First-principles data

r2SCAN+D3(BJ) run on KAg2PS4 (I-42m), external pressure of 2 GPa finished: hole mass (harmonic mean over directions) = 0.476 m_e
HSE06@PBE run on Nb2O5 (P2_1/m), [100] axis strained uniaxially by +1.2% finished: theoretical smallest direct gap = 4.771 eV [experiment: unstrained Nb2O5 (orthorhombic T-phase, Pbam): band gap = 3.42 eV (powder, UV-vis spectroscopy)]
GGA-PBE run on Ga2AlAs3 (P3m1), +0.8% biaxial strain in the (0001) plane finished: energy relative to the unstrained cell = 1.154 meV/atom, mean in-plane stress, positive in tension = 1.102 GPa
rev-vdW-DF2 run on Pd2Se3S (P21), +1.5% biaxial strain in the (001) plane finished: density of states within about 0.4 eV of the Fermi level = 0.356 states/eV per atom, mean in-plane stress, positive in tension = 1.302 GPa
HSE06@PBE run on AlGa5P6 (Cm) finished: theoretical band gap = 2.3 eV
MACE-MPA-0+D3(BJ) (machine-learned potential) run on Sn2CO2, 2D slab, strained +6% along both in-plane axes finished: energy relative to the unstrained cell = 43.88 meV/atom, mean in-plane stress, positive in tension = 4.390 N/m
LDA run on Cd3SeTe2 (P3m1), P3m1 order with 17% unlike pairs finished: theoretical band gap = 0.3 eV
GGA-PBEsol run on TiNb3Li4 (Im-3m), under biaxial strain of -3% in the (111) plane, other dimensions fixed finished: mean distance to the nearest neighbour = 2.609 Å, shortest distance from Li to its first shell of neighbours = 2.609 Å, longest distance from Li to its first shell of neighbours = 2.680 Å